Relaxed structures from a DFT study of interstitial Mn in PbZrO3 (Pbam)

They can include metastable forms and reference structures, such as a clean host or a free molecule. Learned potentials proposed many of the starting structures, and made any amorphous part.

A periodic cell (MnO96Pb32Zr32, charge +1, atomic moments summing to 3.9 μB), relaxed in r2SCAN:
161
Lattice="0 11.8259 -8.2202 0 -11.8259 -8.2202 -11.8314 0 -8.2202" pbc="T T T"
O -8.873 0.013 -22.445
O -11.817 0.003 -22.228
Pb -10.652 1.451 -20.595
O -10.233 4.067 -20.56
O -10.487 -1.828 -20.548
O -11.786 0.037 -18.881
O -5.872 0.033 -18.881
O -8.831 -0.031 -18.659
O -11.757 -5.834 -18.603
O -11.805 5.949 -18.606
Zr -10.337 -7.384 -18.467
Zr -10.283 -1.451 -18.492
Zr -7.44 1.464 -18.507
Zr -10.349 4.452 -18.536
O -9.112 -3.134 -18.276
O -6.143 -2.788 -18.266
O -11.647 -8.993 -18.236
O -11.718 2.895 -18.199
O -5.785 2.853 -18.175
O -8.724 3.057 -18.235
Pb -4.715 1.528 -16.452
Pb -7.624 4.383 -16.491
O -10.035 4.793 -16.45
Pb -10.097 7.419 -16.453
Pb -10.611 -10.298 -16.44
Pb -7.611 -7.431 -16.406
O -10.024 -7.038 -16.429
O -7.703 -4.779 -16.45
Pb -10.1 -4.4 -16.434
Pb -7.131 -1.514 -16.426
O -4.736 -1.159 -16.443
O -10.657 -1.134 -16.445
O -7.098 1.103 -16.443
O -1.172 1.098 -16.433
Pb -10.659 1.562 -16.448
O -7.714 7.042 -16.442
O -11.634 -9.017 -14.652
O -5.733 2.812 -14.657
O -8.657 -8.707 -14.605
O -9.061 -3.093 -14.63
O -3.125 -3.084 -14.627
O -6.098 -2.828 -14.628
O -0.172 -2.806 -14.606
O -11.727 2.91 -14.63
O -8.697 3.082 -14.639
O -2.753 3.104 -14.584
O -9.062 8.736 -14.64
Zr -7.44 -10.363 -14.398
Zr -10.41 -7.377 -14.379
Zr -4.511 -7.386 -14.398
Zr -7.344 -4.432 -14.393
Zr -1.433 -4.368 -14.395
Zr -10.285 -1.464 -14.391
Zr -4.381 -1.475 -14.381
Zr -1.532 1.447 -14.378
Zr -7.446 1.451 -14.387
Zr -10.304 4.442 -14.387
Zr -4.537 4.457 -14.397
Zr -7.358 7.401 -14.389
Zr -10.278 10.358 -14.385
O -5.995 -5.968 -14.26
O -8.859 -0.011 -14.232
O -2.95 -0.011 -14.226
O -5.948 5.914 -14.234
O -2.989 -5.897 -14.143
O -8.9 -5.895 -14.002
O -11.806 0.027 -14.02
O -5.907 -0.002 -14.01
O -8.89 5.932 -13.99
O -2.959 5.896 -14.046
Pb -1.831 4.42 -12.462
Pb -4.748 -10.322 -12.38
Pb -7.639 -7.367 -12.416
O -4.322 4.094 -12.357
O -7.211 -9.964 -12.335
O -4.5 -7.706 -12.331
Pb -4.082 -4.501 -12.307
Pb -10.017 -4.432 -12.338
O -7.549 -4.077 -12.333
O -1.643 -4.104 -12.333
O -4.596 -1.87 -12.334
O -10.491 -1.818 -12.337
Pb -7.066 -1.483 -12.332
Pb -1.148 -1.456 -12.312
Pb -10.663 1.452 -12.304
Pb -4.753 1.475 -12.34
O -7.232 1.848 -12.341
O -1.298 1.819 -12.339
O -10.237 4.09 -12.32
Pb -7.67 4.465 -12.306
Pb -10.031 7.412 -12.279
Pb -4.138 7.412 -12.33
O -7.566 7.775 -12.333
O -4.612 9.952 -12.338
Pb -7.078 10.371 -12.326
Pb -1.46 -7.503 -11.694
O -8.856 -5.922 -10.666
O -5.889 0.016 -10.662
O -8.845 5.901 -10.669
O -2.951 -5.927 -10.613
O -11.795 0.014 -10.641
O -2.908 5.846 -10.597
O -2.902 -0.077 -10.456
O -5.923 5.938 -10.495
O -5.915 -5.894 -10.375
O -8.855 -0.016 -10.445
Zr -1.541 -10.441 -10.252
Zr -4.524 -7.392 -10.302
Zr -7.342 -4.439 -10.275
Zr -1.416 -4.403 -10.262
Zr -10.279 -1.468 -10.279
Zr -4.385 -1.482 -10.287
Zr -1.542 1.431 -10.297
Zr -7.447 1.46 -10.289
Zr -4.544 4.442 -10.294
Zr -7.343 7.397 -10.278
Zr -1.417 7.446 -10.317
Zr -4.399 10.34 -10.28
O -2.835 -8.816 -10.054
O -0.226 -2.761 -10.061
O -2.877 2.978 -10.118
O -3.196 8.674 -10.101
O -0.214 9.064 -10.088
O -9.085 -3.119 -10.041
O -3.17 -3.127 -10.042
O -6.125 -2.802 -10.035
O -5.771 2.827 -10.044
O -8.683 3.093 -10.039
Pb -1.594 4.531 -8.865
Pb -4.687 1.561 -8.252
O -4.24 4.738 -8.261
O -1.743 7.155 -8.252
O -4.135 -7.064 -8.217
O -1.776 -4.769 -8.226
Pb -4.19 -4.411 -8.233
Pb -7.129 -1.512 -8.228
Pb -1.224 -1.505 -8.21
O -10.654 -1.148 -8.222
O -4.732 -1.144 -8.228
O -7.105 1.126 -8.231
O -1.198 1.104 -8.218
Pb -4.139 7.37 -8.21
Pb -1.21 10.308 -8.214
Pb -1.77 -7.409 -8.14
O -3.165 -3.115 -6.406
O -6.114 -2.816 -6.421
O -0.193 -2.809 -6.393
O -5.733 2.8 -6.449
O -2.842 3.017 -6.339
Zr -1.43 -4.433 -6.179
Zr -4.394 -1.484 -6.173
Mn -1.498 4.452 -6.158
Zr -1.545 1.412 -6.149
O -0.06 5.859 -6.08
O -0.042 -5.945 -6.039
O -2.943 -0.044 -5.992
O -5.905 0.008 -5.785
O -1.652 -4.081 -4.13
Pb -1.147 -1.474 -4.114
O -1.299 1.786 -4.083
O -2.898 -0.099 -2.201

A periodic cell (MnO96Pb32Zr32, charge -1, atomic moments summing to 3.8 μB), relaxed in r2SCAN:
161
Lattice="0 11.8259 -8.2202 0 -11.8259 -8.2202 -11.8314 0 -8.2202" pbc="T T T"
O -11.71 0.078 -22.294
O -10.424 -1.794 -20.551
Pb -10.655 1.395 -20.551
O -10.21 4.059 -20.551
O -5.863 0.038 -18.885
O -11.71 0.079 -18.807
O -11.818 5.931 -18.653
O -11.814 -5.902 -18.643
O -8.785 -0.05 -18.591
Zr -10.403 -7.379 -18.496
Zr -10.258 -1.451 -18.475
Zr -7.424 1.486 -18.494
Zr -10.402 4.452 -18.503
O -9.077 -3.13 -18.254
O -6.093 -2.81 -18.331
O -11.658 -8.976 -18.229
O -5.724 2.844 -18.24
O -11.664 2.872 -18.18
O -8.694 3.077 -18.235
Pb -10.601 -10.322 -16.455
Pb -7.646 -7.455 -16.457
O -10.704 -1.233 -16.464
O -4.743 -1.135 -16.451
O -1.15 1.082 -16.471
O -10.032 -7.03 -16.447
O -7.697 -4.79 -16.436
Pb -10.073 -4.398 -16.43
Pb -7.189 -1.386 -16.369
O -7.069 1.139 -16.436
Pb -10.602 1.504 -16.428
Pb -4.704 1.535 -16.432
Pb -7.645 4.372 -16.426
O -10.032 4.795 -16.435
O -7.697 7.036 -16.445
Pb -10.073 7.428 -16.45
O -10.704 10.593 -16.417
O -11.661 -8.956 -14.7
O -11.655 2.849 -14.652
O -5.736 2.869 -14.711
O -2.756 3.11 -14.663
O -8.691 -8.747 -14.646
O -9.078 -3.137 -14.626
O -3.171 -3.127 -14.63
O -6.089 -2.827 -14.617
O -8.792 -0.128 -14.598
O -8.686 3.078 -14.608
O -9.075 8.697 -14.628
O -0.222 -2.79 -14.497
Zr -7.424 -10.34 -14.387
Zr -10.402 -7.374 -14.379
Zr -4.481 -7.372 -14.377
Zr -7.324 -4.428 -14.376
Zr -10.294 -1.472 -14.403
Zr -4.41 -1.48 -14.387
O -2.857 -0.089 -14.381
Zr -1.488 1.495 -14.421
Zr -10.403 4.447 -14.385
Zr -4.473 4.49 -14.43
Zr -7.324 7.419 -14.406
Zr -10.257 10.375 -14.406
Zr -7.455 1.468 -14.302
O -8.784 11.776 -14.291
O -11.819 -5.896 -14.228
O -5.901 -5.906 -14.226
O -11.815 5.924 -14.239
O -5.912 5.925 -14.249
O -8.857 -5.93 -13.993
O -2.931 -5.923 -13.985
O -11.768 0.034 -14.028
O -5.957 -0.03 -14.037
O -8.845 5.897 -13.991
O -2.939 5.914 -13.991
Pb -4.721 -10.386 -12.331
O -7.24 -9.992 -12.331
O -4.26 -7.756 -12.331
Pb -7.712 -7.355 -12.331
Pb -1.792 -7.4 -12.331
Pb -10.002 -4.426 -12.33
Pb -4.107 -4.404 -12.33
O -7.566 -4.096 -12.331
O -1.647 -4.089 -12.331
O -4.405 -1.764 -12.331
Pb -0.982 -1.78 -12.331
O -10.37 -1.748 -12.33
Pb -7.22 -1.284 -12.331
Mn -2.948 0.227 -12.33
O -8.162 1.11 -12.33
Pb -10.579 1.502 -12.331
O -1.333 1.737 -12.33
Pb -5.095 1.843 -12.332
O -10.186 4.092 -12.331
O -4.306 4.144 -12.331
Pb -1.827 4.462 -12.331
Pb -7.689 4.553 -12.333
Pb -9.991 7.378 -12.33
Pb -4.128 7.42 -12.33
O -7.561 7.732 -12.33
O -4.54 10.008 -12.33
Pb -7.033 10.345 -12.331
O -8.857 -5.93 -10.668
O -2.931 -5.924 -10.676
O -8.845 5.895 -10.67
O -2.938 5.913 -10.67
O -11.767 0.035 -10.632
O -5.957 -0.029 -10.625
O -5.901 -5.906 -10.435
Zr -7.455 1.468 -10.36
O -5.912 5.926 -10.412
Zr -4.481 -7.372 -10.284
Zr -7.325 -4.428 -10.285
Zr -10.293 -1.472 -10.257
Zr -4.411 -1.48 -10.274
O -2.858 -0.089 -10.279
Zr -7.324 7.418 -10.255
Zr -1.414 7.396 -10.283
Zr -4.381 10.362 -10.263
Zr -1.43 -4.474 -10.247
O -0.222 -2.79 -10.164
Zr -1.488 1.495 -10.24
Zr -4.474 4.489 -10.232
O -8.79 -0.13 -10.063
O -8.69 3.074 -10.051
O -0.206 9.035 -10.107
O -2.768 -8.741 -9.996
O -9.08 -3.139 -10.035
O -3.173 -3.128 -10.032
O -6.09 -2.827 -10.045
O -2.759 3.107 -9.997
O -3.159 8.716 -10.025
O -5.739 2.87 -9.95
Pb -7.19 -1.384 -8.292
Pb -1.704 -7.455 -8.231
O -4.119 -6.997 -8.237
O -1.759 -4.749 -8.215
Pb -4.196 -4.35 -8.225
Pb -1.258 -1.477 -8.241
O -4.743 -1.136 -8.21
O -7.068 1.139 -8.225
O -1.15 1.082 -8.19
Pb -4.704 1.535 -8.23
Pb -1.704 4.371 -8.212
O -4.119 4.829 -8.205
O -1.759 7.077 -8.226
Pb -4.197 7.476 -8.216
Pb -1.258 10.348 -8.199
O -3.157 -3.108 -6.417
O -5.722 2.842 -6.421
O -2.764 3.087 -6.444
O -6.092 -2.811 -6.33
O -0.205 -2.791 -6.333
Zr -1.413 -4.429 -6.157
Zr -4.381 -1.464 -6.178
Zr -1.43 7.352 -6.194
Zr -1.522 1.461 -6.143
O -2.902 -0.045 -6.025
O -5.863 0.037 -5.776
O -1.664 -4.05 -4.11
Pb -1.132 -1.463 -4.11
O -1.448 1.826 -4.11
O -2.9 -0.047 -2.197
Zr -1.522 1.461 -2.077

A periodic cell (MnO96Pb32Zr32, charge -3), relaxed in r2SCAN:
161
Lattice="0 11.8259 -8.2202 0 -11.8259 -8.2202 -11.8314 0 -8.2202" pbc="T T T"
O -11.616 0.215 -22.433
O -10.318 -1.619 -20.552
Pb -10.637 1.314 -20.552
O -10.218 4.076 -20.552
O -5.84 0.071 -18.834
O -11.613 0.216 -18.671
O -11.773 6.011 -18.662
O -11.709 -5.815 -18.632
O -8.787 -0.059 -18.569
Zr -10.397 -7.404 -18.47
Zr -10.278 -1.465 -18.497
Zr -7.443 1.46 -18.494
Zr -10.432 4.463 -18.499
Zr -4.388 -1.444 -18.441
O -11.711 -8.93 -18.296
O -9.127 -3.151 -18.266
O -6.154 -2.76 -18.296
O -5.772 2.885 -18.222
O -11.765 2.979 -18.168
O -8.75 3.055 -18.249
Pb -10.63 1.433 -16.577
O -1.179 1.096 -16.48
Pb -7.638 4.318 -16.457
Pb -10.113 7.428 -16.47
Pb -7.646 -7.51 -16.424
O -10.053 -6.968 -16.435
O -7.723 -4.778 -16.446
Pb -10.114 -4.396 -16.413
Pb -4.228 -4.28 -16.352
O -10.697 -1.186 -16.443
O -4.647 -1.206 -16.393
O -7.123 1.189 -16.44
Pb -4.722 1.555 -16.433
O -10.056 4.856 -16.448
O -7.729 7.046 -16.438
O -10.707 10.637 -16.44
Pb -10.629 -10.404 -16.292
Pb -7.057 -1.434 -16.291
O -11.763 -8.851 -14.719
O -6.098 -2.894 -14.695
O -5.823 2.926 -14.725
O -8.706 3.119 -14.714
O -2.859 3.069 -14.746
O -8.747 -8.765 -14.636
O -9.067 -3.084 -14.589
O -11.699 2.885 -14.59
O -9.119 8.68 -14.626
O -3.204 -3.155 -14.465
O -0.26 -2.734 -14.515
Zr -7.446 -10.368 -14.387
Zr -10.436 -7.36 -14.384
Zr -4.479 -7.385 -14.401
Zr -7.345 -4.457 -14.399
Zr -10.335 -1.45 -14.393
O -2.785 -0.115 -14.362
O -8.961 0.059 -14.388
Zr -1.543 1.509 -14.397
Zr -10.395 4.425 -14.413
Zr -4.515 4.494 -14.392
Zr -7.35 7.42 -14.396
Zr -10.28 10.355 -14.385
Zr -7.456 1.487 -14.33
O -11.72 6 -14.252
O -8.8 11.774 -14.327
O -5.858 -5.864 -14.183
O -11.779 -5.819 -14.224
O -5.908 5.974 -14.237
O -2.855 -5.996 -14.078
Zr -4.368 -1.442 -14.133
O -6.052 -0.105 -14.141
O -8.851 -5.931 -13.984
O -2.886 5.864 -14.045
O -8.837 5.905 -13.923
Pb -4.699 -10.422 -12.347
O -7.271 -10.015 -12.331
O -4.213 -7.738 -12.332
Pb -7.763 -7.396 -12.335
Pb -1.778 -7.419 -12.334
Pb -4.21 -4.509 -12.331
Pb -10.051 -4.413 -12.325
O -1.565 -4.17 -12.331
O -7.559 -4.047 -12.331
O -5.095 -2.226 -12.329
O -10.462 -1.792 -12.332
Pb -1.245 -1.832 -12.327
Pb -7.282 -1.583 -12.329
Mn -2.737 0.211 -12.333
Pb -10.481 1.495 -12.341
Pb -4.845 1.478 -12.339
O -7.982 1.734 -12.329
O -1.345 1.725 -12.332
O -10.169 4.051 -12.331
O -4.244 4.152 -12.334
Pb -7.724 4.493 -12.332
Pb -1.851 4.543 -12.336
Pb -10.039 7.335 -12.325
Pb -4.128 7.512 -12.306
O -7.527 7.812 -12.333
O -4.61 10.01 -12.333
Pb -7.058 10.307 -12.313
O -8.849 -5.934 -10.683
O -8.829 5.901 -10.739
O -2.851 -6.001 -10.584
O -2.886 5.865 -10.626
O -5.855 -5.859 -10.481
Zr -4.369 -1.435 -10.528
O -6.045 -0.091 -10.53
O -5.892 5.988 -10.431
Zr -1.514 -10.353 -10.294
Zr -4.479 -7.382 -10.265
Zr -7.346 -4.458 -10.263
Zr -1.417 -4.493 -10.257
Zr -10.341 -1.448 -10.268
O -2.788 -0.108 -10.302
O -8.952 0.047 -10.268
Zr -7.462 1.484 -10.33
Zr -1.54 1.511 -10.267
Zr -4.516 4.484 -10.271
Zr -7.352 7.419 -10.264
Zr -1.429 7.417 -10.274
O -3.206 -3.151 -10.196
O -9.081 -3.094 -10.079
O -0.264 -2.729 -10.144
O -3.215 8.688 -10.109
O -0.232 9.057 -10.094
O -6.111 -2.885 -9.966
O -5.826 2.921 -9.956
O -2.843 -8.791 -9.928
O -8.712 3.116 -9.942
O -2.859 3.07 -9.92
Pb -7.061 -1.434 -8.364
Pb -4.223 -4.274 -8.308
Pb -1.274 -1.464 -8.284
O -4.656 -1.187 -8.271
Pb -1.777 -7.455 -8.203
O -4.186 -6.961 -8.225
O -1.77 -4.647 -8.226
O -1.181 1.106 -8.184
O -7.123 1.199 -8.223
Pb -4.723 1.534 -8.238
Pb -1.778 4.367 -8.24
O -4.19 4.864 -8.22
O -1.775 7.181 -8.218
Pb -1.283 10.368 -8.147
O -2.832 3.045 -6.51
O -3.195 -3.115 -6.353
O -6.14 -2.773 -6.387
O -0.215 -2.782 -6.361
O -5.762 2.873 -6.426
Zr -1.434 -4.405 -6.167
Zr -4.392 -1.447 -6.219
Zr -1.419 7.334 -6.184
Zr -1.516 1.47 -6.148
O -2.952 -0.009 -5.987
O -0.029 0.008 -5.77
O -5.852 0.067 -5.831
O -1.661 -4.087 -4.111
Pb -1.187 -1.412 -4.106
O -1.529 1.884 -4.112
O -0.018 0.018 -2.464
O -2.932 -0.03 -2.24

A periodic cell (MnO96Pb32Zr32, charge -2, atomic moments summing to 1.4 μB), relaxed in r2SCAN:
161
Lattice="0 11.8259 -8.2202 0 -11.8259 -8.2202 -11.8314 0 -8.2202" pbc="T T T"
O -11.668 0.167 -22.405
O -10.259 -1.599 -20.55
Pb -10.633 1.271 -20.552
O -10.207 4.089 -20.55
O -5.853 0.071 -18.853
O -11.665 0.168 -18.699
O -11.736 -5.836 -18.618
O -11.776 6.011 -18.644
Zr -10.406 -7.404 -18.474
Zr -10.275 -1.462 -18.484
O -8.797 -0.039 -18.541
Zr -7.444 1.478 -18.494
Zr -10.422 4.467 -18.501
Zr -4.387 -1.441 -18.442
O -11.699 -8.946 -18.262
O -9.106 -3.136 -18.259
O -6.146 -2.756 -18.272
O -5.773 2.877 -18.225
O -8.743 3.068 -18.225
O -11.731 2.966 -18.136
O -1.194 1.096 -16.477
Pb -10.624 1.45 -16.514
Pb -7.648 4.357 -16.463
Pb -7.656 -7.473 -16.41
O -10.041 -6.955 -16.437
O -7.713 -4.774 -16.442
Pb -10.117 -4.409 -16.427
O -10.703 -1.175 -16.433
O -4.671 -1.144 -16.39
O -7.102 1.177 -16.437
Pb -4.721 1.529 -16.404
O -10.039 4.867 -16.443
O -7.717 7.048 -16.437
Pb -10.112 7.413 -16.448
O -10.709 10.644 -16.449
Pb -10.619 -10.387 -16.342
Pb -4.215 -4.294 -16.348
Pb -7.072 -1.46 -16.341
O -11.727 -8.865 -14.737
O -8.736 -8.753 -14.652
O -6.103 -2.864 -14.706
O -8.712 3.122 -14.719
O -2.826 3.098 -14.689
O -9.08 -3.092 -14.581
O -11.687 2.869 -14.618
O -5.796 2.877 -14.638
O -9.093 8.697 -14.63
O -3.187 -3.115 -14.493
O -0.232 -2.767 -14.538
Zr -7.442 -10.353 -14.385
Zr -10.425 -7.356 -14.377
Zr -4.492 -7.386 -14.396
Zr -7.343 -4.44 -14.395
Zr -10.354 -1.473 -14.386
O -8.983 0.05 -14.37
Zr -7.512 1.47 -14.365
Zr -1.504 1.54 -14.408
Zr -10.402 4.426 -14.406
Zr -4.519 4.486 -14.391
Zr -7.346 7.416 -14.39
Zr -10.275 10.356 -14.392
O -8.817 11.802 -14.354
O -2.895 0.01 -14.281
O -11.743 5.981 -14.264
O -5.855 -5.852 -14.185
O -11.781 -5.82 -14.236
O -5.914 5.963 -14.229
O -2.876 -5.987 -14.101
Zr -4.391 -1.44 -14.133
O -6.04 -0.049 -14.057
O -8.83 -5.94 -13.997
O -2.914 5.894 -14.029
O -8.844 5.911 -13.934
Pb -4.71 -10.438 -12.341
O -7.283 -10.013 -12.33
O -4.229 -7.714 -12.331
Pb -7.745 -7.373 -12.331
Pb -1.798 -7.407 -12.33
Pb -4.216 -4.522 -12.327
Pb -10.034 -4.414 -12.322
O -1.591 -4.201 -12.329
O -7.556 -4.053 -12.329
O -5.093 -2.233 -12.328
Pb -1.173 -1.862 -12.328
O -10.493 -1.825 -12.332
Pb -7.274 -1.538 -12.318
Mn -2.74 0.196 -12.326
Pb -10.585 1.461 -12.338
Pb -4.927 1.551 -12.332
O -1.317 1.738 -12.329
O -7.817 1.763 -12.329
O -10.184 4.072 -12.33
O -4.244 4.156 -12.33
Pb -7.726 4.465 -12.337
Pb -1.861 4.519 -12.335
Pb -10.026 7.328 -12.322
Pb -4.138 7.481 -12.297
O -7.52 7.814 -12.33
O -4.605 10.014 -12.33
Pb -7.062 10.324 -12.3
O -8.829 -5.94 -10.666
O -8.834 5.906 -10.726
O -2.872 -5.992 -10.563
O -6.033 -0.037 -10.604
O -2.91 5.89 -10.638
O -5.849 -5.845 -10.476
Zr -4.391 -1.437 -10.524
O -2.891 0.009 -10.372
O -5.886 5.991 -10.441
Zr -1.527 -10.347 -10.284
Zr -4.492 -7.387 -10.263
Zr -1.43 -4.495 -10.251
Zr -7.342 -4.444 -10.26
Zr -10.357 -1.473 -10.274
O -8.972 0.036 -10.286
Zr -7.517 1.473 -10.293
Zr -1.5 1.54 -10.25
Zr -4.521 4.481 -10.269
Zr -7.35 7.413 -10.263
Zr -1.438 7.406 -10.276
O -3.193 -3.118 -10.161
O -9.092 -3.103 -10.085
O -0.236 -2.765 -10.12
O -3.217 8.702 -10.085
O -0.257 9.067 -10.057
O -2.832 -8.774 -9.967
O -6.119 -2.851 -9.958
O -5.804 2.883 -10.034
O -2.829 3.095 -9.968
O -8.724 3.117 -9.937
Pb -4.214 -4.284 -8.295
Pb -7.07 -1.462 -8.307
Pb -1.263 -1.498 -8.266
O -4.674 -1.131 -8.272
Pb -4.72 1.518 -8.258
Pb -1.782 -7.436 -8.219
O -4.19 -6.997 -8.217
O -1.776 -4.676 -8.218
O -1.191 1.099 -8.183
O -7.098 1.186 -8.224
Pb -1.782 4.386 -8.223
O -4.191 4.83 -8.224
O -1.778 7.16 -8.222
Pb -1.262 10.336 -8.162
O -2.826 3.059 -6.474
O -3.186 -3.097 -6.387
O -6.122 -2.779 -6.412
O -0.242 -2.768 -6.39
O -5.764 2.869 -6.423
Zr -1.444 -4.419 -6.16
Zr -4.39 -1.448 -6.212
Zr -1.534 1.476 -6.157
Zr -1.43 7.332 -6.184
O -2.954 -0.003 -5.96
O -5.862 0.062 -5.812
O -0.026 0.019 -5.747
O -1.658 -4.067 -4.109
Pb -1.23 -1.413 -4.104
O -1.431 1.895 -4.112
O -0.018 0.025 -2.479
O -2.936 -0.019 -2.26

A periodic cell (MnO96Pb32Zr32, atomic moments summing to 3 μB), relaxed in r2SCAN:
161
Lattice="0 11.8259 -8.2202 0 -11.8259 -8.2202 -11.8314 0 -8.2202" pbc="T T T"
O -8.825 0 -22.514
O -11.765 0.023 -22.266
O -10.26 -1.758 -20.551
Pb -10.658 1.38 -20.553
O -10.203 4.071 -20.551
O -5.903 0.011 -18.895
O -11.763 0.024 -18.836
O -8.822 -0.004 -18.588
Zr -10.409 -7.389 -18.486
Zr -10.246 -1.451 -18.471
Zr -7.429 1.493 -18.501
Zr -10.411 4.447 -18.507
O -11.64 -9.009 -18.251
O -6.114 -2.809 -18.254
O -5.712 2.814 -18.25
O -9.056 -3.109 -18.217
O -11.657 2.843 -18.214
O -8.684 3.101 -18.249
O -4.754 -1.104 -16.465
O -1.165 1.105 -16.467
Pb -7.655 4.396 -16.451
Pb -10.094 7.431 -16.45
Pb -10.605 -10.315 -16.447
Pb -7.655 -7.43 -16.431
O -10.049 -7.027 -16.436
O -7.7 -4.79 -16.437
Pb -10.094 -4.395 -16.43
Pb -7.145 -1.506 -16.445
O -10.668 -1.159 -16.435
O -7.08 1.152 -16.448
Pb -10.606 1.511 -16.437
Pb -4.696 1.527 -16.417
O -10.049 4.797 -16.445
O -7.7 7.034 -16.445
O -11.652 -8.986 -14.666
O -6.096 -2.835 -14.661
O -8.697 3.105 -14.674
O -9.05 8.723 -14.671
O -8.68 -8.722 -14.632
O -9.068 -3.104 -14.629
O -3.148 -3.092 -14.628
O -0.17 -2.837 -14.574
O -11.636 2.813 -14.63
O -5.75 2.841 -14.584
O -2.768 3.094 -14.629
Zr -7.427 -10.333 -14.38
Zr -10.41 -7.378 -14.375
Zr -4.494 -7.38 -14.381
Zr -7.337 -4.444 -14.375
Zr -10.32 -1.492 -14.381
Zr -4.423 -1.486 -14.403
Zr -7.502 1.454 -14.408
Zr -1.493 1.488 -14.406
Zr -10.409 4.438 -14.395
Zr -4.488 4.48 -14.412
Zr -7.338 7.391 -14.395
Zr -10.246 10.374 -14.41
O -8.917 -0.004 -14.302
O -2.954 -0.002 -14.338
O -5.915 -5.915 -14.225
O -5.904 5.936 -14.241
O -8.873 -5.913 -14.002
O -2.963 -5.917 -14.014
O -5.977 -0.014 -14.04
O -8.872 5.912 -13.982
O -2.952 5.918 -14.015
Pb -4.735 -10.375 -12.331
O -7.247 -9.979 -12.331
O -4.275 -7.748 -12.33
Pb -7.725 -7.375 -12.332
Pb -1.796 -7.39 -12.332
Pb -10.024 -4.448 -12.329
Pb -4.106 -4.449 -12.328
O -7.546 -4.068 -12.33
O -1.662 -4.145 -12.33
O -10.498 -1.844 -12.33
O -4.544 -1.768 -12.33
Pb -0.932 -1.788 -12.33
Pb -7.093 -1.377 -12.328
Mn -2.952 0.006 -12.331
Pb -10.65 1.46 -12.332
O -7.518 1.752 -12.33
Pb -4.982 1.78 -12.331
O -1.369 1.764 -12.331
O -10.19 4.065 -12.33
O -4.252 4.149 -12.331
Pb -7.75 4.452 -12.335
Pb -1.813 4.456 -12.333
Pb -9.996 7.377 -12.326
Pb -4.121 7.393 -12.329
O -7.557 7.76 -12.331
O -4.583 9.971 -12.33
Pb -7.093 10.369 -12.328
O -8.872 -5.914 -10.659
O -8.869 5.908 -10.679
O -2.962 -5.919 -10.647
O -5.975 -0.013 -10.621
O -2.95 5.916 -10.646
O -5.913 -5.913 -10.436
O -0.009 -5.932 -10.419
O -8.914 -0.008 -10.359
O -5.901 5.94 -10.42
O 0.001 5.921 -10.436
Zr -1.533 -10.36 -10.286
Zr -4.494 -7.381 -10.28
Zr -7.338 -4.444 -10.286
Zr -10.321 -1.491 -10.28
Zr -4.424 -1.485 -10.257
O -2.954 -0.004 -10.323
Zr -7.503 1.455 -10.253
Zr -1.494 1.488 -10.257
Zr -4.489 4.48 -10.25
Zr -7.338 7.391 -10.265
Zr -1.423 7.384 -10.28
Zr -4.383 10.362 -10.284
Zr -1.429 -4.48 -10.249
O -0.174 -2.834 -10.088
O -5.754 2.844 -10.076
O -2.762 -8.729 -10.023
O -9.072 -3.108 -10.033
O -3.153 -3.096 -10.034
O -6.1 -2.831 -10.001
O -8.704 3.099 -9.981
O -2.773 3.09 -10.03
O -3.16 8.727 -10.024
O -0.211 9.018 -10.033
Pb -1.735 -7.456 -8.221
O -4.136 -7.044 -8.223
O -1.78 -4.778 -8.218
Pb -4.184 -4.369 -8.218
Pb -7.146 -1.506 -8.214
Pb -1.222 -1.523 -8.244
O -10.668 -1.158 -8.226
O -4.753 -1.105 -8.195
O -1.164 1.103 -8.194
O -7.08 1.152 -8.212
Pb -4.696 1.527 -8.245
Pb -1.735 4.37 -8.223
O -4.136 4.783 -8.218
O -1.78 7.047 -8.222
Pb -4.183 7.457 -8.219
Pb -1.222 10.304 -8.196
O -3.156 -3.096 -6.417
O -6.11 -2.812 -6.407
O -0.208 -2.81 -6.408
O -5.708 2.812 -6.411
O -2.758 3.1 -6.417
Zr -1.423 -4.442 -6.16
Zr -4.383 -1.463 -6.156
Zr -1.533 1.465 -6.156
Zr -1.429 7.346 -6.191
O -0.001 -5.907 -6.004
O -2.956 0 -6.001
O -0.013 5.89 -6.022
O -5.904 0.009 -5.766
O -0.009 -0.006 -5.768
O -1.642 -4.075 -4.11
Pb -1.18 -1.45 -4.109
O -1.331 1.856 -4.111
O -0.008 -0.005 -2.453
O -2.956 -0.002 -2.219
